Calculated properties

Within r2SCAN meta-GGA, rock-salt RbH [Fm-3m] (+0.75% biaxial strain in the (001) plane) is found to have a hole mass (harmonic mean over directions) of 0.937 m_e.
ordered HfSe$_{1.4}$Te$_{0.6}$ [No. 156] (under +3.38% shear between [11$\bar{2}$0] and [0001]) was studied in vdW-DF-cx, where its calculated band gap equals 0.00 eV.
Sr$_{2}$GeMnO$_{6}$ [No. 164] (at a pressure of 6 GPa) was studied in PBEsol0 (remark: not the ground state), where its net moment equals 0.30 μB per atom.
antiperovskite Mn$_{3}$GaC (non-spin-polarized) was studied in DFT (PBE), where its density of states within about 0.4 eV of the Fermi level equals 1.518 states/eV per atom.
rosiaite-type SrSb$_{2}$O$_{6}$ was studied in revPBE, where its calculated band gap equals 2.88 eV. Experimentally, SrSb2O6 (P-31m) has a band gap of 5.0 eV (powder, optical).
NaBiS2 [P4/mmm] was studied in DFT (PBE), where its energy of formation equals -0.66 eV per atom.
Within rVV10, PbSrTi$_{2}$O$_{6}$ [No. 99] (-3% uniaxial strain parallel to [110]) (remark: doubtful: it relaxed to a cell whose proportions differ from the given one's by over 8%) is found to have an energy relative to the unstrained cell of 8.522 meV/atom and a uniaxial stress, positive in tension of -7.024 GPa.
KCdSb [No. 129] was studied in DFT (PBEsol) (remark: without LO-TO splitting), where its top optical phonon equals 144 cm⁻¹.
cubic BiFeO$_{3}$ was studied in r2SCAN meta-GGA (remark: doubtful), where its energy relative to the C2/m structure equals 200.6 meV/atom.
Within PET-MAD-S 1.6 (machine-learned potential), Ge2SSe [R-3m] is found to have an energy of formation of -0.15 eV per atom.
Within DFT (PBEsol), ordered Sn$_{0.25}$Si$_{0.25}$Ge$_{0.5}$ [No. 115] (+3.6% uniaxial strain parallel to [001]) (remark: without LO-TO splitting) is found to have a top optical phonon of 352 cm⁻¹.
Within DFT (PBEsol), ScInGaN$_{3}$ [No. 44] ((001)-plane biaxial strain: +2.4%, cell clamped out of plane) is found to have a calculated band gap of 0.96 eV.